Calculated properties

[HSE03] AgCs₂I₆Y (space group Fm-3m, No. 225): calculated Eg^dir = 3.620 eV
[PET-OMAD-S (machine-learned potential)] YAl3O6 (space group C2/m), -1.2% biaxial strain in the (001) plane: atomic volume = 11.2 A^3/atom
[AM05] hafnium zirconate (HfZrO₄) (space group Cmmm, No. 65), at 4 GPa: calculated Eg^dir = 3.702 eV
[DFT-PBEsol] CVW (space group Pmn2₁, No. 31), uniaxial strain ε = +1.6% along [100]: electronic DOS in a window of about ±0.2 eV centered on the Fermi energy = 0.512 states/eV per atom, strain energy = 3.736 meV atom⁻¹, stress along the uniaxial loading direction (positive for tension) = 6.488 GPa
[DFT-PBEsol] Hf₂O₈TiZr (space group P-42m, No. 111), uniaxial strain ε = -2% along [110]: lattice constant a = 5.013 Å, cell parameter along the c axis = 5.050 Å, ρ = 8.170 g cm⁻³, mean nearest-neighbour (NN) spacing = 1.983 Å, shortest Hf–neighbor distance in the first coordination shell = 2.053 Å, maximum distance from Hf to its first-shell neighbors = 2.339 Å
[HSE06@PBE] MgO₃Sn₂ (space group P2₁/m, No. 11), uniaxial strain ε = +2.4% along [010]: calculated Eg^dir = 2.027 eV
[DFT-PBEsol] titanium orthosilicate (TiSiO₄) (space group I4₁md, No. 109): ρ = 4.259 g cm⁻³, mean nearest-neighbour (NN) spacing = 1.792 Å, lattice constant a = 6.179 Å, cell parameter along the c axis = 5.717 Å, average of the 6 shortest interatomic distances from the Ti site = 1.940 Å
[DFT-PBEsol] AsKMg (space group P6₃mc, No. 186): formation energy per atom = -0.47 eV atom⁻¹
[DFT-r2SCAN] TiWAl2 (space group Pmmm), +4.5% shear strain between [001] and [010]: calculated band-gap energy = 0.00 eV
[PBE+D3(BJ)] antimony(III) selenide (Sb₂Se₃) (space group Pnma, No. 62), uniaxial strain ε = -3% along [001]: maximum distance from Se to its first-shell neighbors = 2.785 Å, ⟨ε⊥⟩ = 1.019 %
[CHGNet 0.3.0 (machine-learned potential)] Cr3Si-type trimolybdenum silicide, biaxially strained by -3% in the (110) plane, cell otherwise fixed: strain energy = 55.80 meV atom⁻¹, average of the two in-plane principal stresses (tension taken as positive) = -19.93 GPa
[DFT-PBEsol] MgCo6Ge6 (space group P6/mmm): formation energy per atom = -0.32 eV atom⁻¹
[DFT-PBEsol] 4H-strontium manganese trioxide, uniaxial ε_[1-100] = +2.4%, ε⊥ = 0 (remark: not the ground state): magnetic moment per atom = 0.60 μB per atom
[DFT-PBEsol] AgIn₂Sr (space group P4/mmm, No. 123): lowest zone-center optical phonon frequency (negative if imaginary) = 72.04 cm-1
[PET-MAD-S 1.6 (machine-learned potential)] C₃Ge₂Si₅ (space group R3m, No. 160): atomic volume = 13.9 A^3/atom
[DFT-PBE] N₁₁Sn₆Y₃ (space group P4bm, No. 100): electron effective mass m* = 0.20 m₀
[LAK] GeO₈SiZr₂ (space group Imm2, No. 44): directionally averaged hole effective mass (harmonic mean) = 1.802 m₀
[DFT-r2SCAN] 8H-zinc(II) sulfide (space group P6₃mc, No. 186), uniaxial strain ε = +4.5% along [0001]: strain energy = 15.17 meV atom⁻¹, stress along the uniaxial loading direction (positive for tension) = 5.537 GPa
[DFT-PBE] BST 50/50 (BaSrTi₂O₆) (space group Cm, No. 8): shortest Sr–neighbor distance in the first coordination shell = 2.678 Å, maximum distance from Sr to its first-shell neighbors = 2.988 Å
[DFT-PBE] HfO₈Si₂Zr (space group I-4m2, No. 119) (remark: without LO-TO splitting): top zone-centre optical mode = 980 cm-1 [lab value: HfO8Si2Zr (alloy, I41/amd): highest zone-centre phonon = 1014 cm⁻¹ (Raman spectroscopy)]
[DFT-PBE] CuPt-ordered AsIn₂P, uniaxial strain ε = +1% along [0001] (remark: without LO-TO splitting): top zone-centre optical mode = 287 cm-1
[DFT-PBEsol] CoFeNiPt (space group Pm, No. 6), uniaxial strain ε = -1.5% along [100]: atomic volume = 11.9 A^3/atom
[DFT-PBEsol] CdMgO₆Sn₂ (space group Pmn2₁, No. 31), biaxially strained by -1.5% in the (001) plane: strain energy = 5.354 meV atom⁻¹, average of the two in-plane principal stresses (tension taken as positive) = -4.792 GPa
[DFT-r2SCAN] Al₂KNaTe₄ (space group I422, No. 97), uniaxial strain ε = +3% along [001]: strain energy = 5.852 meV atom⁻¹, stress along the uniaxial loading direction (positive for tension) = 2.006 GPa
[DFT (LDA)] Ti3V2CN4 (space group R-3m): electronic DOS in a window of about ±0.2 eV centered on the Fermi energy = 0.484 states/eV per atom
[PW91] NbSi₄TaV₂ (space group Pmmm, No. 47), at 4 GPa: electronic DOS in a window of about ±0.2 eV centered on the Fermi energy = 0.623 states/eV per atom
[DFT-PBE] LaO₇Si₂Y (space group C2, No. 5): Debye temperature derived from elastic moduli = 454.4 K
[rSCAN] HfSe₄Zr, isolated sheet, biaxial strain ε∥ = +1% (remark: doubtful): electron effective mass m* = 0.34 m₀
[DFT-HSE06] bismuth trisulfide (Bi₂S₃), isolated sheet, keeping the Bi₂Se₃ lattice: calculated Eg^dir = 1.978 eV
[DFT (LDA)] Cd₂SeTe (space group P4/mmm, No. 123): electronic DOS in a window of about ±0.2 eV centered on the Fermi energy = 0.433 states/eV per atom, Fermi velocity averaged over the Fermi surface = 4.686 10⁵ m/s
[PET-OMAD-S (machine-learned potential)] MoN₂Ta (space group P3m1, No. 156), uniaxial strain ε = +0.5% along [0001]: atomic volume = 10.2 A^3/atom
[MACE-MPA-0 (machine-learned potential)] niobium(IV) oxide (NbO₂) (space group Pbca, No. 61), biaxially strained by -2% in the (001) plane: atomic volume = 11.1 A^3/atom [lab value: unstrained NbO2 (I41/a): volume = 11.72 Å³/atom (diffraction)]